Computed values

GFN1-xTB (tight binding) predicts that monoclinic NbWSe5 (P2_1/m) ((100) in-plane biaxial strain of +0.8%) has a volume of 18.6 Å³/atom.
In experiments on C3H3BrO2 (Cmc21) at ambient pressure, the volume is 12.01 Å³/atom (100 K, diffraction). PBEsol+D4 gives orthorhombic C3H3BrO2 (Cmc2_1) (under an applied pressure of 4 GPa) a volume of 9.6 Å³/atom.
r²SCAN+rVV10 predicts that trigonal MnPdPtO6 (P-31c) (nonmagnetic calculation) has a volume of 10.9 Å³/atom.
r2SCAN meta-GGA gives Ta2CrFe (P42/mmc) a volume of 14.5 Å³/atom.
MACE-MPA-0 (machine-learned potential) gives V5CrRu4 (P4/mmm) a volume of 13.4 Å³/atom.
r2SCAN meta-GGA gives Cs3VTe4 (I-43m) a volume of 47.9 Å³/atom.
In experiments on YSi2 (P6/mmm), the volume is 17.53 Å³/atom (diffraction). DFT (PBEsol) predicts that AlB2-type yttrium disilicide has a volume of 18.6 Å³/atom.
DFT (PBEsol) predicts that orthorhombic Zr2TiV6Mn3 (Immm) (+0.5% uniaxial strain parallel to [001]) has a volume of 13.8 Å³/atom.
r2SCAN meta-GGA gives SrMg2Au2Sn2 (R-3m) a volume of 23.9 Å³/atom.
PET-MAD-S 1.6 (machine-learned potential) predicts that trigonal In3Ga3P5As (P3m1) (+2% uniaxial strain parallel to [1-100]) has a volume of 23.6 Å³/atom.
In the lab, unstrained Ge2N2O (Cmc21) shows a volume of 13.68 Å³/atom (diffraction). r2SCAN meta-GGA predicts that orthorhombic Ge2N2O (Cmc2_1) (+1.5% uniaxial strain parallel to [100]) has a volume of 14.0 Å³/atom.
PET-OMat-S (machine-learned potential) gives hexagonal Mo2CrN (P6_3/mmc) a volume of 12.6 Å³/atom.
DFT (PBEsol) gives tetragonal ordered InSb0.2As0.8 (I4/mmm) (under an applied pressure of 2 GPa) a volume of 23.0 Å³/atom.
SCAN gives cubic Lu3TlC (Pm-3m) a volume of 21.0 Å³/atom.
When Li3NbO4 (C2/m) is measured, the volume is 9.48 Å³/atom (300 K, diffraction). DFT (PBEsol) predicts that tetragonal trilithium niobate (I-42m) has a volume of 11.3 Å³/atom.
HSE06 hybrid DFT predicts that monoclinic ordered In0.25Al0.75P0.5Sb0.25As0.25 (Cm) ((100) in-plane biaxial strain of -1%) has a volume of 23.9 Å³/atom.
DFT (PBEsol) gives W2Mo2Ni (P1) (-1.5% biaxial strain in the (001) plane) (remark: doubtful: it relaxed to a cell whose proportions differ from the given one's by over 8%) a volume of 14.5 Å³/atom.
HISS predicts that rhombohedral AgNi2IO6 (R3) (remark: not the ground state) has a volume of 11.5 Å³/atom.
BLYP predicts that monoclinic CdSn5Te6 (C2/m) ((001) in-plane biaxial strain of +1%) has a volume of 35.8 Å³/atom.
MACE-MPA-0 (machine-learned potential) gives tetragonal CaCoRuGe2 (I-4m2) (+2.4% uniaxial strain parallel to [001]) a volume of 17.7 Å³/atom.
Experiment gives unstrained NbNi3 (Pmmn) a volume of 12.32 Å³/atom (diffraction). PET-OMAD-S (machine-learned potential) predicts that NbNi3 (Pmmn) (-1% uniaxial strain along [100]) has a volume of 11.9 Å³/atom.
As measured, unstrained NiMnSb (F-43m) has a volume of 17.16 Å³/atom (diffraction). DFT-LDA predicts that half-Heusler NiMnSb ((001) in-plane biaxial strain of +0.75%) has a volume of 16.1 Å³/atom.
GFN1-xTB (tight binding) predicts that hexagonal RhCu7 (P-6m2) has a volume of 15.1 Å³/atom.
SevenNet-l3i5 (machine-learned potential) predicts that orthorhombic La2PtCuAl4 (Amm2) has a volume of 21.0 Å³/atom.
PET-MAD-S 1.6 (machine-learned potential) gives orthorhombic Li2HgSiS2Se2 (Fmm2) a volume of 22.3 Å³/atom.
PET-OMat-S (machine-learned potential) gives cubic spinel Ge2SiN4 ((001) in-plane biaxial strain of -1.5%) a volume of 9.4 Å³/atom.
r2SCAN meta-GGA gives Y3Ru2Al (P4/mmm) a volume of 21.0 Å³/atom.
r2SCAN meta-GGA predicts that tetragonal BaPtCdGa2 (I-4m2) has a volume of 23.1 Å³/atom.
As measured, unstrained Fe2P2O7 (P21/c) has a volume of 10.37 Å³/atom (296 K, diffraction). MACE-MPA-0 (machine-learned potential) predicts that monoclinic iron(II) diphosphate (C2/m) (-0.5% uniaxial strain parallel to [010]) (remark: doubtful: it relaxed to a cell whose proportions differ from the given one's by over 8%) has a volume of 11.5 Å³/atom.
Experimentally, unstrained CaAgSb (Pnma) has a volume of 24.75 Å³/atom (diffraction). PET-OMAD-S (machine-learned potential) gives orthorhombic CaAgSb (Pnma) ((001) in-plane biaxial strain of +1.5%) a volume of 24.4 Å³/atom.
In experiments on Y6WO12 (R-3), the volume is 13.45 Å³/atom (diffraction). HSE06 hybrid DFT gives rhombohedral Y6WO12 (R-3) a volume of 13.4 Å³/atom.
MS-PBEl gives orthorhombic Cr4Mn3Ru (Pmmm) a volume of 11.3 Å³/atom.